WC gives Ga2Au2SSe3 (C2) (remark: doubtful: it includes the strain energy of another functional's geometry) a ΔHf of -0.3 eV per atom. MACE-MPA-0 (machine-learned potential) gives Sn4AuAgNi4Pd2 (Immm) a polycrystalline transverse sound velocity of 2.028 km s⁻¹ and a Debye temperature from elastic constants of 256.4 K. TASK predicts that HfLi2I6 (R-3) has a conduction-band effective mass of 1.84 m0. HSE06 predicts that CaSnP2 (I-42d) has a mean atomic volume of 27 Å³ per atom. GGA-PBEsol predicts that BiNa2Cs (Pmmn) (at 1.5 GPa) (remark: doubtful: the result may have an error that comes from the set-up or the analysis) has a minimum optical phonon frequency ω_min at the Γ point (imaginary modes negative) of 34.27 1/cm. HSE06 gives rock-salt calcium selenide (Fm-3m) a mean atomic volume of 26 Å³ per atom. BLYP predicts that VMo3 (P4/mmm) has a mean atomic volume of 16 Å³ per atom. r²SCAN gives YCu2Si2 (I4/mmm) a density of states within about 0.2 eV of the Fermi energy of 0.223 states/eV per atom. GGA-PBEsol predicts that Ga2HgS2Se2 (C2) (at 1 GPa) (remark: doubtful) has a static k value of 12. PET-OMat-S (machine-learned potential) gives In2GaAl2Sb5 (R3m) a ΔHf of -0.1 eV per atom. AK13 gives delafossite CuScO2 (R-3m) (-3.6% uniaxial strain along [0001], other dimensions held) a calculated band gap of 2.7 eV. In the lab, unstrained CuScO2 (3-layer polytype, R-3m) shows an optical gap of 3.88 eV (powder, UV-vis absorption spectra). r²SCAN gives herzenbergite (tin monosulfide) (+2% biaxial strain in the (100) plane) an a-axis lattice constant of 11.21 angstrom, a lattice parameter b of 4.038 angstrom, a cell parameter along the c axis of 4.638 angstrom, a D_calc of 4.769 g/cc, a mean NN distance of 2.633 angstrom and a shortest S–neighbor distance in the first coordination shell of 2.633 angstrom. Experimentally, SnS (Pnma) has a = 11.19, b = 3.98, c = 4.33 Å (295 K, synchrotron powder XRD, on the paper's own axes). Experimentally, unstrained SnS (orthorhombic, Pnma) has a density of 5.08 g/cm³. r²SCAN gives ZnY5 (P4/mmm) an a-axis lattice constant of 3.581 angstrom, a cell parameter along the c axis of 13.98 angstrom, a D_calc of 4.723 g/cc and a mean NN distance of 3.327 angstrom. GGA-PBEsol predicts that Y3Mg2Al (P4/mmm) has an elastic tensor component C33 of 65.11 GPa, an elastic tensor component C44 of 55.34 GPa, a free-carrier plasma energy averaged over all directions of 2.770 eV, an intraband plasma energy for polarisation parallel to the basal plane of 2.804 eV, an intraband plasma energy for polarisation parallel to the c axis of 2.701 eV and a direction-averaged resistivity scaling figure of merit (ρ0λ) of 17.11 10⁻¹⁶ Ω m². rMS-RPBEl predicts that SnIn (P4/mmm) has a mean atomic volume of 27 Å³ per atom. vdW-DF3-opt2 gives WSiC2 (Pmc21) (on the lattice of TiSiC2) a calculated band gap of 0.0 eV.